When BeAl2O4 (Pnma) is calculated with r²SCAN+rVV10, the mean atomic volume is 8 Å³ per atom. As measured, BeAl2O4 (Pnma) has a volume of 8.14 Å³/atom (diffraction). We ran HSE06 (on a learned potential's structures, which DFT didn't relax again where its forces were small, with any size correction from that potential's own relaxations, and in HSE06's lattice) on scandium chromium vanadium oxide (ScCrV2O6) (R3, no. 146) (ion: Cu, by: interstitial, directions: 1) and found that its HSE06 migration barrier of interstitial Cu along the lowest-energy path is 1.10 eV. We ran r²SCAN+rVV10 on the K-Ca compound K2Ca7 (P-3m1, no. 164) and found that its largest atomic magnetic moment is 0.10 μB, its J_s is 0.00 T and its magnitude of the spin polarization at the Fermi level is 0.00 %. We ran r2SCAN meta-GGA on zinc gallium tin antimonide (Zn5Ga16Sn3Sb24) (P2, no. 3) and found that its modulus of rigidity (G) is 28 GPa and its elastic modulus is 70 GPa. We ran r2SCAN meta-GGA on Ti2Cr2AlC3 MAX phase and found that its incompressibility is 183 GPa. We ran r²SCANh on Ag15Ge2P15N32 (P1) and found that its net spin moment is 0.0 Bohr magnetons per atom. We ran r2SCAN meta-GGA on vanadium chromium ruthenium telluride (V4CrRu6Te) (I4/mmm, no. 139) and found that its E_f is -0.2 eV atom⁻¹. When the (110) surface plane of Na-La-Tl compound NaLa3Tl4 (Im-3m, no. 229) is calculated with RPBE, the ΔE_N (RPBE) is -1.74 eV.